DFT results

Within r2SCAN+rVV10, the Pb_Ag defect in AgBr3Rb2 in Pnma (sublattice concentration 1/8) is found to have a calculated widest band gap in the vicinity of the Fermi level of 2.261 eV and a calculated E_gap (HOMO-LUMO) of 0.882 eV.
The Sb_Te defect (site 1 of 2) in Sn2SrTe3 in C2/m (sublattice concentration 1/15) was studied in HSE (remark: doubtful: the cells may differ in a second way, such as a distortion that only some of them made, so their differences needn't come from the stated change), where its calculated widest band gap in the vicinity of the Fermi level equals 0.999 eV and its calculated E_gap (HOMO-LUMO) equals 0.000 eV.
The Ta_Th defect in Li2O4Rb2Th in C2/m (with 25% tantalum) was studied in DSH (remark: doubtful), where its calculated widest band gap in the vicinity of the Fermi level equals 4.826 eV, its calculated E_gap (HOMO-LUMO) equals 1.533 eV and its total spin moment m_s of the cell equals 1 Bohr magnetons.
Within DD-RSH-CAM, the neutral Te_i defect in ordered Cd0.25Hg0.25Zn0.5Te in Amm2 (32-atom simulation cell) is found to have a calculated widest band gap in the vicinity of the Fermi level of 0.869 eV and a calculated E_gap (HOMO-LUMO) of 0.869 eV.
Within WC, the Pb_In defect in Br5InSn2 in Fmmm (sublattice concentration 1/4) (remark: doubtful: the moment doesn't fit the electron count, so bands are partly filled on this k-mesh) is found to have a calculated widest band gap in the vicinity of the Fermi level of 2.188 eV and a calculated E_gap (HOMO-LUMO) of 0.000 eV.
MgO4SnZn in Imma was studied in HSE, where its calculated widest band gap in the vicinity of the Fermi level equals 3.287 eV and its calculated E_gap (HOMO-LUMO) equals 3.287 eV.
Within HSE, the neutral V_K defect in InK2NaP2 in C2/c (24-atom simulation cell) is found to have a calculated widest band gap in the vicinity of the Fermi level of 1.719 eV, a calculated E_gap (HOMO-LUMO) of 0.139 eV, a total spin moment m_s of the cell of 0.999 Bohr magnetons and a max. atomic spin moment m_s of 0.143 Bohr magnetons.
Within HSE06+D3(BJ), the Bi_Ti defect (next to 3 S and 3 Se) in Pt3S5Se5Ti2 in P1 (sublattice concentration 1/4) is found to have a calculated widest band gap in the vicinity of the Fermi level of 0.530 eV and a calculated E_gap (HOMO-LUMO) of 0.000 eV.
The Sb_Pb defect (next to 3 S and 3 Se) in ordered PbS0.4Se0.4Te0.2 in Cm (sublattice concentration 1/15) was studied in r²SCAN, where its calculated widest band gap in the vicinity of the Fermi level equals 0.653 eV and its calculated E_gap (HOMO-LUMO) equals 0.000 eV.
The Ca_W defect in Ba2O5W in Pnma (sublattice concentration 1/4) was studied in HISS (remark: doubtful), where its calculated widest band gap in the vicinity of the Fermi level equals 2.562 eV. In the lab, undoped Ba2O5W (Pnma) shows a band gap of 3.9 eV (powder, UV-vis diffuse reflectance).
The neutral V_Ca defect in CaCuLaSe2Te in Cmcm (36-atom simulation cell) was studied in GGA-PBEsol, where its calculated widest band gap in the vicinity of the Fermi level equals 0.993 eV and its calculated E_gap (HOMO-LUMO) equals 0.000 eV.
Within HSE, the neutral Br_Te defect in BiBrSr4Te2 in I4/mmm (32-atom simulation cell) is found to have a calculated widest band gap in the vicinity of the Fermi level of 1.594 eV and a calculated E_gap (HOMO-LUMO) of 0.000 eV.
gunningite (H2O5SZn) was studied in HSE, where its calculated widest band gap in the vicinity of the Fermi level equals 6.553 eV and its calculated E_gap (HOMO-LUMO) equals 6.553 eV.
InAl2BP4 in Pm was studied in M06, where its calculated widest band gap in the vicinity of the Fermi level equals 1.946 eV and its calculated E_gap (HOMO-LUMO) equals 1.946 eV.
BrCl2NbO in C2 was studied in DD-r2SCANH, where its calculated widest band gap in the vicinity of the Fermi level equals 4.318 eV and its calculated E_gap (HOMO-LUMO) equals 4.318 eV.
Within HSE06+D3(BJ), ordered W0.4Mo0.6SSe in Cm is found to have a calculated widest band gap in the vicinity of the Fermi level of 1.457 eV and a calculated E_gap (HOMO-LUMO) of 1.457 eV.
AgCl2Li in I-42d was studied in r²SCAN, where its calculated widest band gap in the vicinity of the Fermi level equals 3.055 eV and its calculated E_gap (HOMO-LUMO) equals 3.055 eV.
Within MS-B86bl, the neutral V_Cs defect in ordered Cs0.5Li0.5I in Immm (32-atom simulation cell) is found to have a calculated widest band gap in the vicinity of the Fermi level of 4.621 eV and a calculated E_gap (HOMO-LUMO) of 0.000 eV.
LiLaC2O6 in C2/c was studied in HSE, where its calculated widest band gap in the vicinity of the Fermi level equals 6.891 eV and its calculated E_gap (HOMO-LUMO) equals 6.891 eV.
Within HSE, Al4As4B3P3 in R3m is found to have a calculated widest band gap in the vicinity of the Fermi level of 1.251 eV and a calculated E_gap (HOMO-LUMO) of 1.251 eV.
Within r²SCAN, the neutral V_Al defect (next to 2 As and 2 P) in ordered In0.6Al0.4P0.6As0.4 in Imm2 (30-atom simulation cell) is found to have a calculated widest band gap in the vicinity of the Fermi level of 1.134 eV and a calculated E_gap (HOMO-LUMO) of 0.000 eV.
Within BEEF-vdW, the Ga_Cu defect (site 1 of 2) in Cu3O8V2 in P2_1/c (sublattice concentration 1/6) (remark: not the ground state) is found to have a calculated widest band gap in the vicinity of the Fermi level of 0.964 eV and a calculated E_gap (HOMO-LUMO) of 0.000 eV. Experiment gives undoped Cu3O8V2 (phase not stated) a band gap of 2.0 eV (indirect).
The Au_Hg defect (site 2 of 2) in ordered Mg0.5Hg0.5Se in P1 (with 12.5% gold) was studied in HSE, where its calculated widest band gap in the vicinity of the Fermi level equals 0.978 eV, its calculated E_gap (HOMO-LUMO) equals 0.978 eV, its total spin moment m_s of the cell equals 1 Bohr magnetons and its max. atomic spin moment m_s equals 0.319 Bohr magnetons.
The As_P defect in chalcopyrite GeMgP2 (sublattice concentration 1/16) was studied in HSE, where its calculated widest band gap in the vicinity of the Fermi level equals 2.094 eV and its calculated E_gap (HOMO-LUMO) equals 2.094 eV. Measurements on undoped GeMgP2 (sphalerite, F-43m) find a band gap of 2.0 eV.